Calculated properties

hcp Y (space group P63/mmc), +0.75% biaxial strain in the (11-20) plane
functional: DFT-PBEsol
intrinsic resistivity at 300 K: 53 μΩ-cm
experiment: unstrained Y (P63/mmc): resistivity 57 μΩ cm (298 K)

L12 Ni3Ge (space group Pm-3m)
functional: DFT (r2SCAN)
remark: doubtful
intrinsic resistivity at 300 K: 38 μΩ-cm

body-centered tetragonal In, +1.5% shear strain between [001] and [100]
functional: DFT-PBEsol
intrinsic resistivity at 300 K: 8 μΩ-cm
experiment: unstrained In (I4/mmm): resistivity 8.2 μΩ cm (273 K, ideal part, residual resistivity excluded; mean over directions)

AlB2-type ScB2 (space group P6/mmm)
functional: DFT (r2SCAN)
intrinsic resistivity at 300 K: 9 μΩ-cm
experiment: resistivity 55 μΩ cm (293 K, approximate, read from a figure)

Lu (space group P63/mmc), +1% biaxial strain in the (0001) plane
functional: DFT (r2SCAN)
intrinsic resistivity at 300 K: 49 μΩ-cm
experiment: unstrained Lu (P63/mmc): resistivity 58.2 μΩ cm (polycrystal, 295 K, handbook value)

hexagonal WC
functional: DFT-PBEsol
intrinsic resistivity at 300 K: 11 μΩ-cm
experiment: resistivity 20 μΩ cm (hexagonal, 293 K)

NiAs-type SnCu
functional: DFT (r2SCAN)
intrinsic resistivity at 300 K: 6 μΩ-cm

Hf2CN (space group P4/mmm)
functional: DFT (r2SCAN)
intrinsic resistivity at 300 K: 13 μΩ-cm

NiZn3 (space group P4/mmm), on the lattice of NiCu3
functional: DFT-PBEsol
intrinsic resistivity at 300 K: 4 μΩ-cm

Ta2Si (space group P-3m1)
functional: DFT-PBEsol
intrinsic resistivity at 300 K: 27 μΩ-cm
experiment: Ta2Si (C16, I4/mcm): resistivity 124 μΩ cm

HfWTiC3 (space group P3m1), on the lattice of HfWVC3
functional: DFT-PBEsol
intrinsic resistivity at 300 K: 48 μΩ-cm

NbTiCN (space group P3m1), on the lattice of NbWCN
functional: DFT (r2SCAN)
remark: doubtful
intrinsic resistivity at 300 K: 93 μΩ-cm

fluorite-type AuGa2, +1.5% uniaxial strain along [001]
functional: DFT-PBEsol
intrinsic resistivity at 300 K: 10 μΩ-cm
experiment: unstrained AuGa2 (Fm-3m): resistivity 13 μΩ cm (295 K, quoted from Jan et al.)

rock-salt SnAs (space group Fm-3m), at 1.5 GPa
functional: DFT (r2SCAN)
intrinsic resistivity at 300 K: 8 μΩ-cm
experiment: SnAs (Fm-3m) at ambient pressure: resistivity 50 μΩ cm (298 K)

fluorite-type PtAl2 (space group Fm-3m)
functional: DFT (r2SCAN)
intrinsic resistivity at 300 K: 7 μΩ-cm

HfTaCN (space group P3m1)
functional: DFT-PBEsol
intrinsic resistivity at 300 K: 23 μΩ-cm